compound  symmetry  case  theory  remark  result  measured
rhombohedral Mg-Ti-Co compound MgTi₃Co₄  R-3m  -  GGA-PBEsol  -  volume 12.7 Å3/atom  -
AlPd2Cu  P4/mmm  -  PET-MAD-S 1.6 (machine-learned potential)  -  arithmetic mean of the Voigt and Reuss shear moduli 61.06 GPa; Hill Young's modulus EH 160.7 GPa; C11 221.9 GPa; C12 95.99 GPa; C13 126.7 GPa; C33 169.2 GPa  -
orthorhombic magnesium lanthanum lutetium oxide Mg₂La₃LuO₈  Amm2  -  GGA-PBEsol  -  volume 12.9 Å3/atom  -
MgPd3  Pmmn  at 3 GPa  r²SCAN  -  volume 15.0 Å3/atom  -
cubic cesium potassium molybdenum chloride Cs₂KMoCl₆  Fm-3m  -  r²SCAN  -  bulk elastic modulus 21 GPa  -
rhombohedral calcium cadmium aluminum germanide CaCdAl₄Ge₂  R-3m  -  PET-OMat-S (machine-learned potential)  -  C44 19.22 GPa; Poisson's ratio (Voigt–Reuss–Hill average) 0.335; polycrystalline longitudinal sound velocity 4.366 km s⁻¹; polycrystalline transverse sound velocity 2.176 km s⁻¹; θD from the mean sound velocity 259.9 K  -
monoclinic calcium lanthanum platinum silicide CaLa₃Pt₂Si₂  Cm  -  HSE  doubtful: it includes the strain energy of another functional's geometry  energy relative to the ordered Pm structure 5.232 meV atom⁻¹  -
orthorhombic CoC₄N₂H₄F₂  Cmmm  -  rVV10  not the ground state; doubtful: the run may have ended in a false, metastable or unconverged electronic or spin state  lowest q = 0 optical phonon frequency ν_opt (minus sign if imaginary) -392.8 cm-1  -
trigonal Cu-Al compound Cu₂Al₃  P-3m1  ε_biax = -0.8% in the (10-10) plane  r2SCAN+D3(BJ)  -  DOS near EF (about ±0.2 eV) 0.212 states/eV per atom  -
hexagonal ordered W₀.₂₅Mo₀.₇₅Se₂  P-6m2  ε_biax = -1% in the (0001) plane  evGW0@r2SCAN  -  theoretical lowest direct bandgap 2.163 eV  -
Mg4ZnTe5  R-3m  -  r²SCAN  -  median energy of optical transitions 4.541 eV  -
triclinic hafnium zirconium palladium sulfide HfZrPdS₆  P1  ε_biax = -2% in the (010) plane  r2SCAN+D3(BJ)  doubtful  mh* (harmonic average over directions) 1.059 m0  -
rhombohedral COS  R3m  -  LDA  -  volume 17.9 Å3/atom  -
monoclinic Hg₈SeS₃Te₄  C2  -  r²SCAN  -  a 8.904 angstrom; unit cell dimension b 12.53 angstrom; lattice constant c 8.904 angstrom; volumetric mass density 7.657 g/cm³; ⟨dNN⟩ 2.656 angstrom; cell angle beta (conventional cell) 90.01 °  -
KNbO3  P4mm  +1.8% shear strain between [110] and [001]  r²SCAN  -  theoretical VBM–CBM gap 2.35 eV  -
Heusler FeCo₂Ge  -  ε_biax = -2% in the (110) plane  r²SCAN  -  max. atomic spin moment ms 3.090 μ_B; E_strained − E_unstrained 12.72 meV atom⁻¹; mean biaxial stress (tension positive) -9.148 GPa  -
tetragonal Ti-Co-Ni-Al compound Ti₂Co₃Ni₂Al₃  P4mm  constrained to the Ti₂Ru₃Ni₂Al₃ lattice  GGA-PBEsol  -  magnetic moment per atom 0.23 μB/atom  -
tetragonal Eu-Zn-Al compound Eu₂Zn₇Al  P-4m2  uniaxial ε_[110] = +2%, ε⊥ = 0  GGA-PBEsol  doubtful  DOS near EF (about ±0.2 eV) 1.190 states/eV per atom  -
rhombohedral lanthanum tin tantalum oxide LaSn₂TaO₆  R-3  -  PBE0@PBE  -  theoretical VBM–CBM gap 4.46 eV  -
Pd2BiTe  P-6m2  +1.2% uniaxial strain along [1-100]  LDA  -  DOS near EF (about ±0.2 eV) 0.525 states/eV per atom; Fermi-surface average of vF 5.797 10⁵ m/s  -
tetragonal cesium lanthanum tin oxide CsLaSn₂O₆  P4/mmm  uniaxial ε_[001] = -1.5%, ε⊥ = 0  PBE0@PBE  -  theoretical lowest direct bandgap 3.883 eV  -
rhombohedral vanadium sulfide VS₂  R-3m  -  r2SCAN+rVV10  -  DOS near EF (about ±0.4 eV) 0.590 states/eV per atom  -
3R graphite (C)  -  +1% [11-20] uniaxial strain  r2SCAN+rVV10  -  optical reflectance for 589 nm light 27.39 %; index of refraction n for 589 nm light 2.526; k (589 nm) 1.218; index of refraction n for 193 nm light 0.847; k (193 nm) 0.602  unstrained C (diamond, Fd-3m): refractive index = 2.417 (white light)
Bi2Te3-type In2Te3  R-3m  -  HSE06+D3(BJ)  -  volume 28.9 Å3/atom  In2Te3 (F-43m): volume = 35.18 Å³/atom (diffraction)